With HSE12s, we obtain for Gd3AlO (P-4m2) (at 3 GPa) a magnetic moment of 0.00 Bohr magnetons per atom. Calculations on CaTaNO2 (P4mm) with SevenNet-l3i5 (machine-learned potential) yield a bulk modulus K of 102 GPa. Calculations on orthorhombic Sr-Hg-Sn compound SrHgSn$_2$ (#63) with PET-MAD-S 1.6 (machine-learned potential) yield a softest optical mode frequency at q = 0 (negative if unstable) of -32.99 cm⁻¹. Calculations on VNi (P4/mmm) (+1% uniaxial strain along [001], other dimensions held) with r²SCAN yield a mean nearest-neighbour distance of 2.502 Å, a d$_{min}$(Ni–first shell) of 2.502 Å and a first-shell Ni bond distance (max.) of 2.577 Å. Calculations on rhombohedral perovskite LaNiO$_3$ (+1.5% biaxial strain in the (0001) plane) with r²SCAN+SOC yield a mean atomic volume of 11.3 Å3/atom. Experiment gives unstrained LaNiO3 (R-3c) a volume of 11.25 Å³/atom (diffraction). Calculations on monoclinic C$_{14}$H$_{14}$Cl$_2$N$_2$O$_4$Pt (#15) (at 3 GPa) with r²SCAN+D3(BJ) yield an electron band mass of 3.17 mₑ. With r²SCAN+D3(BJ), we obtain for monoclinic C$_{14}$H$_4$S$_{12}$ (#4) (-2.4% uniaxial strain along [100], other dimensions held) (remark: doubtful: the cell isn't fully relaxed) a theoretical minimum direct energy gap of 1.343 eV. With r²SCAN, we obtain for hexagonal barium ruthenium oxide BaRuO$_3$ (#186) (+3% biaxial strain in the (10-10) plane) a c of 5.227 Å, a mass per unit volume of 6.258 g cm⁻³, a mean nearest-neighbour distance of 2.148 Å, a d$_{min}$(O–first shell) of 1.995 Å, a first-shell O bond distance (max.) of 2.029 Å and an out-of-plane strain ε$_⊥$ for the (10-10) orientation of -1.515 %. With MEAM (force field), we obtain for cubic Cr-Co compound CrCo$_3$ (#221) an aggregate compressional wave velocity V$_P$ of 5.970 km s⁻¹, a transverse elastic wave velocity in the polycrystal of 2.981 km s⁻¹ and a θ$_D$ from the mean sound velocity of 446.7 K. Calculations on tetragonal Sc$_5$P$_4$S (#139) (at 3 GPa) with HSE06 yield an electronic density of states near the Fermi level (within about 0.2 eV) of 0.150 states/eV per atom. Calculations on orthorhombic ordered Ba$_{0.25}$Ca$_{0.75}$S (#65) (P-1 order) with GGA-PBEsol yield a mean atomic volume of 24.9 Å3/atom. Calculations on trigonal Cu-Ag-Ni-Sn compound CuAgNiSn$_2$ (#156) with r²SCAN yield a formation energy of 0.00 eV per atom.